Computed values

At the DFT (r2SCAN) level, In3Ti5 [Cmmm] shows a D(E) averaged from about 0.2 eV below to about 0.2 eV above EF of 1.100 states/eV per atom. According to DFT (LDA), WGe2 [I4/mmm] (-2% biaxial strain in the (001) plane) has a volume of 14.2 Å^3/atom. According to optB88-vdW, WReS2Se2 [Cm] has a D(E) averaged from about 0.2 eV below to about 0.2 eV above EF of 0.438 states/eV per atom. At the DFT-PBEsol level, TiV2Mn3 [P4/mmm] (on the lattice of TiNb2Mn3) (remark: doubtful) shows a D(E) averaged from about 0.2 eV below to about 0.2 eV above EF of 0.459 states/eV per atom, a spin polarisation near the Fermi level of -45.05 % and a max. atomic spin moment ms of 1.122 Bohr magnetons. At the DFT-PBEsol level, Bi2GaInO8 [P-1] shows a bulk modulus B0 of 149 GPa. At the DFT-PBEsol level, AuSiAs [R3m] shows a minimum optical phonon frequency ω_min at the Γ point (imaginary modes negative) of 77.74 cm-1. At the DFT (r2SCAN) level, Sn4Mn4In3Li [I4mm] shows a density of 6.682 g/cm3, an average nearest-neighbour interatomic distance of 2.832 angstrom, a length of lattice vector a of 6.309 angstrom, a c-axis length of 13.06 angstrom, an average distance between In and its 9 nearest neighbours of 3.035 angstrom and an average distance between Li and its 9 nearest neighbours of 3.035 angstrom. At the DFT-PBEsol level, Zn3CdS3Te [P3m1] shows a calculated Eg of 0.00 eV. According to MACE-MPA-0 (machine-learned potential), Ir2SrO6 [P-31m] has a C44 of 26.32 GPa, a Poisson's ratio from the Hill-averaged bulk and shear moduli of 0.339, an aggregate compressional wave velocity VP of 4.138 km/s, a transverse acoustic velocity vT in polycrystalline form of 2.045 km/s and a Debye temperature (elastic) of 279.4 K. At the HSEsol level, spinel Ti2MgO4 shows a minimum optical phonon frequency ω_min at the Γ point (imaginary modes negative) of 41.29 cm-1. At the OFR2 level, Rh2Mg [Fd-3m] shows a formation energy from the elements of -0.20 eV/atom. At the PET-OMat-S (machine-learned potential) level, tetragonal BaO2 (-1.5% biaxial strain in the (110) plane) shows an E_strain of 3.216 meV atom⁻¹ and a mean in-plane stress σ∥ (positive = tensile) of -2.155 GPa. At the DFT (r2SCAN) level, double perovskite TaLa2LiO6 shows a volume of 12.9 Å^3/atom. At the PBE0 level, c-BP shows a volume of 11.5 Å^3/atom. In experiments on it, the volume is 11.77 Å³/atom (diffraction). According to DFT-PBEsol, Ga5InAs6 [P3m1] has a bulk modulus B0 of 65 GPa. According to HISS, Hf2GeAs3 [P-4m2] has a calculated Eg of 0.00 eV. At the DFT (LDA) level, Pb5SSe2Te2 [R3m] shows a volume of 28.4 Å^3/atom. According to r2SCAN+SOC, In3GaNAs3 [P3m1] has a D(E) averaged from about 0.2 eV below to about 0.2 eV above EF of 0.077 states/eV per atom. At the hybrid DFT (HSE06) level, SnPb2S3 [Immm] (+0.5% biaxial strain in the (010) plane) shows a volume of 26.2 Å^3/atom. At the HSE12 level, NiV5 [P-1] shows a volume of 12.5 Å^3/atom. At the hybrid DFT (HSE06) level, zinc blende SiGe shows a calculated Eg of 1.17 eV. Experiment gives Si0.5Ge0.5 (alloy, amorphous) an optical gap of 1.43 eV (film, hydrogenated a-Si,Ge:H, about 50 at.% Ge, magnetron sputtered, Tauc plot). According to hybrid DFT (HSE06), Zr3GeO8 [I-42m] (+2% biaxial strain in the (110) plane) has a calculated Eg of 5.54 eV. At the DFT (r2SCAN) level, Sc4S3O3 [C2] shows a bulk modulus B0 of 100 GPa. According to r2SCAN+D4, Li2CuAs [F-43m] has a CBM effective mass of 0.13 m_e. At the MACE-MPA-0 (machine-learned potential) level, Fe4Ag5 [I4/mmm] shows a volume of 15.6 Å^3/atom. At the PBEsol+SOC level, ZnCuZrSc [P4mm] (on the lattice of ScZrAuZn) shows a D(E) averaged from about 0.2 eV below to about 0.2 eV above EF of 1.272 states/eV per atom. At the DFT (r2SCAN) level, KSrHgBi [F-43m] shows a volume of 34.4 Å^3/atom. According to DFT (r2SCAN), Cd2PbSnSeTe3 [Pm] has a volume of 34.4 Å^3/atom. At the PBEsol+SOC level, Ir2NiTa [I-4m2] shows a D(E) averaged from about 0.2 eV below to about 0.2 eV above EF of 1.144 states/eV per atom. At the DFT-PBEsol level, MgBe7S5Se3 [P3m1] shows a C13 of 38.58 GPa, a C33 of 183.4 GPa, a C44 of 33.57 GPa, a Poisson's ratio from the Hill-averaged bulk and shear moduli of 0.265, an aggregate compressional wave velocity VP of 6.802 km/s and a transverse acoustic velocity vT in polycrystalline form of 3.845 km/s. At the HISS level, Au2AgGa2 [P-3m1] (remark: doubtful: it relaxed to a cell whose proportions differ from the given one's by over 8%) shows a D(E) averaged from about 0.2 eV below to about 0.2 eV above EF of 0.187 states/eV per atom. At the hybrid DFT (HSE06) level, CuCo4Zr [F-43m] shows a magnetic moment per atom of 1.07 μB per atom.